{"compound": "NbSiC₂", "space_group": "#156", "method": "PBE", "volume [Å³ per atom]": 12.4}
{"compound": "LiCaN", "space_group": "Pnma", "system": "-1% biaxial strain in the (001) plane", "method": "r2SCAN", "calculated band gap [eV]": 1.94}
{"compound": "GaAl3N4", "space_group": "P3m1", "method": "SevenNet-0 (machine-learned potential)", "volume [Å³ per atom]": 10.9}
{"compound": "rock-salt chromium nitride", "space_group": "#225", "method": "PBEsol", "remark": "not the ground state", "volume [Å³ per atom]": 8.3, "observed": "volume = 8.92 Å³/atom (diffraction)"}
{"compound": "CdZrCSe", "space_group": "P3m1", "method": "LDA", "volume [Å³ per atom]": 21.3}
{"compound": "Sn₄Cu₂AuCo", "space_group": "#156", "system": "-2% uniaxial strain parallel to [11-20]", "method": "PBE", "lattice constant a [Å]": 4.140, "lattice constant c [Å]": 10.68, "density [g/cm³]": 9.120, "mean distance to the nearest neighbour [Å]": 2.629, "shortest distance from Co to its first shell of neighbours [Å]": 2.534, "longest distance from Co to its first shell of neighbours [Å]": 2.714}
{"compound": "Ni₂CoFe", "space_group": "#25", "method": "RPBE", "energy of formation [eV per atom]": -0.07}
{"compound": "AuPO₂", "space_group": "#166", "system": "in the AuAsO₂ lattice", "method": "PBE", "calculated band gap [eV]": 0.00}
{"compound": "cubic perovskite silver niobate", "method": "BLYP", "remark": "doubtful: the differences between the cells may be largely numerical noise or rounding", "mean electron mass [electron masses]": 0.39}
{"compound": "Pt₄SiGe₃", "space_group": "#6", "system": "(001) plane strained biaxially by +3%", "method": "PBEsol", "volume [Å³ per atom]": 16.3}
{"compound": "B3 aluminum antimonide", "system": "-2.4% [110] uniaxial strain, lateral dimensions fixed", "method": "PET-MAD-S 1.6 (machine-learned potential)", "energy relative to the unstrained cell [meV/atom]": 4.904, "uniaxial stress, positive in tension [GPa]": -2.263}
{"compound": "copper indium sulfide", "space_group": "#166", "method": "r2SCAN", "volume [Å³ per atom]": 17.7, "observed": "CuInS2 (I-42d): volume = 21.22 Å³/atom (diffraction)"}
{"compound": "CuPt-ordered Ga₂AsSb", "space_group": "#160", "method": "PBE", "volume [Å³ per atom]": 27.0}
{"compound": "Mg2GeZnO4", "space_group": "Amm2", "method": "LDA", "calculated band gap [eV]": 1.28}
{"compound": "ZnMgO₂", "space_group": "#74", "method": "LDA", "density [g/cm³]": 5.475, "mean distance to the nearest neighbour [Å]": 2.087, "lattice constant a [Å]": 5.939, "lattice constant b [Å]": 8.393, "lattice constant c [Å]": 5.923}
{"compound": "HfZrN2", "space_group": "C2", "method": "LDA", "remark": "doubtful: it includes the strain energy of another functional's geometry", "energy of formation [eV per atom]": -2.16}
{"compound": "Ga₃PAs₂", "space_group": "#156", "system": "pressurized to 4 GPa", "method": "LDA", "calculated smallest direct gap [eV]": 0.611}
{"compound": "CuCo", "space_group": "#25", "system": "(001) plane strained biaxially by +0.75%", "method": "PBE", "net moment [μB per atom]": 0.77}
{"compound": "Nb2CN", "space_group": "P4/mmm", "method": "PET-OMat-S (machine-learned potential)", "volume [Å³ per atom]": 11.2}
{"compound": "TaOTe", "space_group": "#65", "method": "LAK", "density of states within about 0.2 eV of the Fermi level [states/eV per atom]": 0.533}
{"compound": "YGaN2", "space_group": "R-3m", "system": "on the lattice of ScGaN2", "method": "TPSS", "mean electron mass [electron masses]": 0.37}
{"compound": "TaVS2Se2", "space_group": "P3m1", "method": "PBE+D3(BJ)", "calculated band gap [eV]": 0.00}
{"compound": "hafnium titanate", "space_group": "#115", "system": "pressurized to 12 GPa", "method": "r2SCAN", "remark": "doubtful", "hole mass (harmonic mean over directions) [m_e]": 1.144}
{"compound": "TaBiCa₂O₆", "space_group": "#14", "method": "PBE0", "calculated smallest direct gap [eV]": 1.605}